DFT results

hexagonal In (space group P63/mmc, #194), (0001) surface plane, 19.0 Å film; DFT-PBEsol; mean distance to the nearest neighbour 3.263 Å; distance between the film's outermost nuclei 15.95 Å; shortest distance between two atoms 3.242 Å
trigonal Bi5SbSe4Te5 (space group P3m1, #156); MACE-MPA-0+D3(BJ) (machine-learned potential); formation energy -0.31 eV/atom
cubic TiCo (space group Pm-3m, #221), (110) surface plane, 6.2 Å film; DFT (r2SCAN) (remark: doubtful: it includes the strain energy of another functional's geometry); surface energy 1.85 J/m2
rock salt SrS (space group Fm-3m, #225), neutral H interstitial, 32-atom cell, S-rich; PET-OMat-S (machine-learned potential); formation energy 1.58 eV
rhombohedral BiSbSe2Te (space group R3m, #160); PBEsol+D3; calculated band gap 0.32 eV [lab value: BiSbSe2Te (tetradymite solid solution, R-3m): band gap = 0.3 eV (77 K, scanning tunneling spectroscopy)]
trigonal ordered AlP0.5As0.5 (space group P3m1, #156), neutral As vacancy, 36-atom cell, from the pure elements; SevenNet-l3i5 (machine-learned potential); formation energy 3.51 eV
rhombohedral GaAlO3 (space group R-3, #148), (0001) surface plane, 8.8 Å film; DFT-PBEsol; electron affinity 2.96 eV
Rh2CdSn (space group Fm-3m); DFT-PBEsol; formation energy -0.37 eV/atom
Ge5SSe2Te2 (space group R3m), (11-20) surface, 8.0 Å film; LAK (remark: doubtful: it includes the strain energy of another functional's geometry); surface energy 0.01 J/m2
GaAu, (001)-oriented slab, about 13 Å thick, with Zn for the outermost Ga; DFT-PBE; mean distance to the nearest neighbour 2.623 Å; height between the outermost atoms 11.17 Å; distance from a replaced site to the nearest atom of the rest of the film 2.590 Å
monoclinic Ga7AlP2As6 (space group Cm, #8); PET-OMAD-S (machine-learned potential); shear modulus (Hill average) 38.11 GPa; Young's modulus (Hill average) 96.21 GPa; highest zone-centre vibration of the computed cell 399.5 cm⁻¹; energy of mixing from Ga4PAs3 and Al4PAs3 in the Amm2 structure 1.620 meV/atom
Ta3Te4S2, 2D slab; DFT (LDA) (remark: doubtful: it includes the strain energy of another functional's geometry); formation energy -0.54 eV/atom
triclinic HfCl4 (space group P-1, #2), neutral Hf vacancy, 30-atom cell; PBE+D3(BJ); mean outward shift of the defect site's first shell of neighbours -0.406 Å; largest shift of a host atom 2.209 Å
hexagonal MoSeTe (space group P63mc, #186), 2D slab, 1 layer; DFT-PBE; calculated smallest direct gap 1.334 eV
rutile SnO2 (space group P42/mnm, #136), (100) surface plane, 12.1 Å film; DFT (r2SCAN); surface energy 1.48 J/m2
monoclinic Bi5SbTe9 (space group Cm, #8), 2D slab, 2 layers; DFT (LDA); ionization potential 5.11 eV